Calculations on SrCa2F6 (space group P-3m1) with r2SCAN yield a magnetic moment of 0.00 Bohr magnetons per atom.
Calculations on Hf3ZrTi5 (space group P-62m) with r2SCAN yield a highest magnetic moment on any atom of 0.63 μB, a magnetisation μ0M of 0.01 T, an unsigned degree of spin polarisation at EF of 2 % and a ferromagnetic stabilization energy relative to the lowest competing magnetic order of -9 meV per magnetic atom.
Calculations on Ta2Ba2O7 (space group Cmcm) with HSE06 yield a calculated direct band gap of 4.31 eV.
With r2SCAN, we obtain for InSc3O6 (space group R3) a crystallographic density Dx of 4.80 g/cm^3, an energy relative to competing phases of 44 meV/atom and a cohesive energy (E_coh) of 6.46 eV atom⁻¹.
Calculations on CoTc3Ti3 (space group Cmcm) with r2SCAN yield a rigidity modulus of 102 GPa and a Young's modulus of elasticity of 263 GPa.
With r2SCAN+rVV10, we obtain for SnPb2Ca3Te6(10-1) surface (space group C2/m) a surface energy σ of 0.38 J/m^2.
Calculations on GaTi3N (space group Cmcm) with r2SCAN yield a crystallographic density Dx of 5.57 g/cm^3, an energy relative to competing phases of -63 meV/atom, a cohesive energy (E_coh) of 5.50 eV atom⁻¹ and a total DOS at the Fermi energy of 0.56 per eV per atom.
Calculations on LiP3 (space group P3112) with r2SCAN+rVV10 yield a crystallographic density Dx of 2.10 g/cm^3, an energy relative to competing phases of 95 meV/atom and a cohesive energy (E_coh) of 3.33 eV atom⁻¹.
With r2SCAN, we obtain for Hf5HgBa24O36(11-20) surface (space group P-3) a surface energy σ of 0.68 J/m^2.
With r2SCAN, we obtain for In2Ti7B12 (space group P-6m2) a crystallographic density Dx of 5.32 g/cm^3, an energy relative to competing phases of 20 meV/atom, a cohesive energy (E_coh) of 6.30 eV atom⁻¹ and a total DOS at the Fermi energy of 0.19 per eV per atom.
Calculations on gallium(III) chloride (GaCl3) (space group P21/c) with optB86b-vdW yield a V/N of 27.3 Å3/atom. In experiments on GaCl3 (C2/m), the volume is 29.31 Å³/atom (diffraction).
Calculations on Ti4F15(102) surface (space group P21) with r2SCAN+U+rVV10 (remark: perhaps lowered by a distortion) yield a surface energy σ of 0.25 J/m^2.
With r2SCAN+D4, we obtain for ZnYC6 (space group P6/mmm) a crystallographic density Dx of 4.13 g/cm^3 and a total DOS at the Fermi energy of 0.257 per eV per atom.
With r2SCAN+U+rVV10, we obtain for manganese molybdate (MnMoO4) (space group R-3) a ΔHf of -1.95 eV atom⁻¹. Experimentally, MnMoO4 (C2/m) has a formation enthalpy of -284.8 kcal/mol (298 K, solution calorimetry).
With r2SCAN, we obtain for ordered Cs0.25Li0.75Pt2Al4 (space group R-3m) an area-weighted mean surface energy from the Wulff construction of 0.67 J/m^2, a fractional area of the dominant set of symmetry-equivalent faces on the Wulff polyhedron of 62 %, a Wulff shape flatness of 3.26, an elongation of the crystal's equilibrium form of 1, a sphericity of the Wulff shape of 0.72 and a formation energy at a particle size of 5 nm of -0.765 eV atom⁻¹.
Calculations on FeAlO3 (space group R-3) with r2SCAN+U yield a ΔHf of -2.51 eV atom⁻¹.
Calculations on Ni3B4 (space group Immm) with PBEsol yield a magnetic moment of 0.00 Bohr magnetons per atom.
With r2SCAN, we obtain for chalcopyrite GaAs0.5P0.5 a calculated E_gap of 1.64 eV. Experiment gives GaAs0.5P0.5 (alloy, F-43m) a band gap of 2.0 eV (300 K).
Calculations on SiS2 (space group P-31c) with HSE06 yield a calculated direct band gap of 2.31 eV.
With HSE06, we obtain for Al2Ni6O9 (space group R-3) a highest magnetic moment on any atom of 1.67 μB, a magnetisation μ0M of 0.00 T and a ferromagnetic stabilization energy relative to the lowest competing magnetic order of -58.1 meV per magnetic atom.
With PBEsol, we obtain for GeTa2O6 (space group C2/c) a ΔHf of -2.52 eV atom⁻¹.
With HSE06, we obtain for Ga3ScO6 (space group P-1) a magnetic moment of 0.00 Bohr magnetons per atom.
Calculations on Mg2P2Se6 (space group R-3) with r2SCAN+rVV10 yield a ΔHf of -0.73 eV atom⁻¹.
Calculations on TaMgLi3O5 (space group P-1) with r2SCAN yield a ΔHf of -2.74 eV atom⁻¹.